1. Ta2NiS5 [Cmcm]: HSE06, corrected for spin-orbit coupling calculated lowest direct bandgap 0.56 eV; vs experiment: optical gap = 0.27 eV (for direct transitions, at an unstated temperature, by infrared spectroscopy, on a single crystal)
2. cesium holmium zinc telluride (CsHoZnTe3) [Cmcm]: HSEsol (remark: 4f levels left out) calculated lowest direct bandgap 2.02 eV; vs experiment: band gap = 2.12 eV (orthorhombic, approximate)
3. cubic nickel disulfide, single point on the r2SCAN geometry: B3LYP calculated lowest direct bandgap 2.44 eV
4. K3Ta2AsS11 [Cc], on the r2SCAN structure: B3LYP (remark: it relaxed far from the starting structure) calculated lowest direct bandgap 3.27 eV; vs experiment: optical gap = 2.21 eV (powder, electronic absorption spectroscopy)
5. monazite-(Nd) (neodymium phosphate): optB88-vdW (remark: 4f levels left out) calculated lowest direct bandgap 5.82 eV
6. cubic barium fluoride [Fm-3m]: PBE0 calculated lowest direct bandgap 9.62 eV; vs experiment: smallest direct gap = 11.0 eV (far-UV reflectance)
7. α-manganese(II,III) oxide: PBE0 calculated lowest direct bandgap 3.72 eV
8. cubic barium stannate: B3LYP calculated lowest direct bandgap 2.81 eV; vs experiment: smallest direct gap = 3.57 eV (cubic perovskite, single crystal, 300 K, STEM-EELS)
9. CaWO4 [I41/a], on the r2SCAN structure: CAM-B3LYP calculated lowest direct bandgap 8.92 eV
10. CaB3O3(OH)5·4H2O [P21/c]: HSEsol calculated lowest direct bandgap 6.92 eV
11. tetragonal CsAuI3 perovskite, r2SCAN+rVV10 optimized structure: DFT-HSE06 calculated lowest direct bandgap 0.80 eV; vs experiment: optical gap = 1.31 eV (distorted perovskite, optical reflectivity)
12. cesium lutetium selenide (CsLu7Se11) [Cmce], r2SCAN+rVV10 optimized structure: DFT-HSE06 calculated lowest direct bandgap 2.37 eV
13. cesium cadmium indium telluride (CsCdInTe3) [C2/c]: DFT-HSE06 calculated lowest direct bandgap 2.04 eV; vs experiment: band gap = 1.78 eV (monoclinic)
14. potassium sodium tin selenide (K3NaSn3Se8) [P4/nbm]: BEEF-vdW calculated lowest direct bandgap 1.42 eV
15. mercury chromium sulfide (HgCr2S4) [Fd-3m]: HSE06+D3 (remark: D3 may have made this false) calculated lowest direct bandgap 1.10 eV; vs experiment: optical gap = 1.4 eV (optical absorption edge)
16. lanthanum ferrite perovskite [Pnma], using the r2SCAN+U-optimized structure: PBE0 calculated lowest direct bandgap 4.41 eV
17. KSi2P3 [C2/c], single point on the r2SCAN geometry: LC-ωPBE calculated lowest direct bandgap 6.31 eV
18. chrysoberyl (beryllium aluminate): DFT (LDA) calculated lowest direct bandgap 6.66 eV; vs experiment: band gap = 9.0 eV (single crystal, 300 K, estimate from VUV reflection and luminescence excitation spectra)
19. potassium ferrite (KFeO2) [Pbca]: DFT-PBE calculated lowest direct bandgap 1.70 eV
20. chalcopyrite silver aluminum telluride, r2SCAN+rVV10 optimized structure: r²SCANh calculated lowest direct bandgap 2.26 eV; vs experiment: band gap = 2.3 eV
21. KEuGeS4 [P21]: r²SCAN0 calculated lowest direct bandgap 2.10 eV; vs experiment: band gap = 1.71 eV (monoclinic)
22. barium bismuth indium selenide (Ba2BiInSe5) [Cmc21]: r²SCANh calculated lowest direct bandgap 2.24 eV
23. barium lanthanum indium selenide (BaLa2In2Se7) [Pbam]: HSE06+D3 calculated lowest direct bandgap 1.49 eV
24. gallium phosphide (GaP), single point on the r2SCAN geometry: G0W0 from r²SCAN, plus r²SCAN's shift by spin-orbit coupling calculated lowest direct bandgap 2.87 eV; vs experiment: smallest direct gap = 2.76 eV (300 K)